DFT results

- D019 Fe3Sn (space group P63/mmc), no spin: PBE lattice parameter a 5.334 Å, unit cell dimension c 4.167 Å, ρ 9.257 g cm⁻³, average nearest-neighbor distance 2.515 Å [experiment: Fe3Sn (Ni3Sn type (D0_19), P63/mmc): a = 5.458, c = 4.361 Å (X-ray diffraction)]
- B2 AuZn (space group Pm-3m), at 5 GPa: r2SCAN density of states N(E) averaged over approximately E_F ± 0.2 eV 0.221 states/eV per atom, average Fermi velocity 15.96 10⁵ m/s
- SnAlAsSe (space group P4/mmm, tetragonal): PET-OMat-S (machine-learned potential) heat of formation -0.21 eV per atom
- CdSnN2 (cadmium tin nitride) (space group R3m, rhombohedral): LDA atomic volume 15.2 Å³/atom
- cryolite-type Na3YF6 (space group P21/c): PBE heat of formation -3.41 eV per atom
- ordered Ge2.5Si0.5N4 (space group R-3m, rhombohedral): revPBE orientationally averaged effective hole mass (harmonic average) 0.781 m₀
- AlN (aluminum nitride) (space group F-43m, cubic), under biaxial strain of +2% in the (111) plane, other dimensions fixed: vdW-DF-C09 (remark: without LO-TO splitting) top zone-centre optical mode 624 cm^-1 [experiment: AlN (F-43m): highest zone-centre phonon = 646 cm⁻¹ (film, infrared spectroscopic ellipsometry)]
- SnGeS2 (space group Pmn21): GLLB-SC computed minimum direct band gap 1.828 eV